Calculated properties

[r2SCAN meta-GGA] Ca5GeP2 in No. 5: volume = 26.7 Å³ per atom
[r2SCAN meta-GGA] Ti2GeWN6 in No. 33: volume = 10.9 Å³ per atom
[r²SCAN+rVV10] MgTe2I6 in No. 70: volume = 43.4 Å³ per atom
[r²SCAN+rVV10] Nb2SeO6 in No. 15: volume = 12.8 Å³ per atom
[r2SCAN meta-GGA] Zr4O in No. 64: volume = 19.2 Å³ per atom
[r2SCAN meta-GGA] DyCrGeO5 in No. 15: volume = 11.6 Å³ per atom
[r²SCAN+rVV10] BaCl2 in P42/mnm: volume = 39.1 Å³ per atom [measured: BaCl2 (Fm-3m): volume = 32.95 Å³/atom (diffraction)]
[r²SCAN+U] DyV8O12 in C2/c: volume = 11.3 Å³ per atom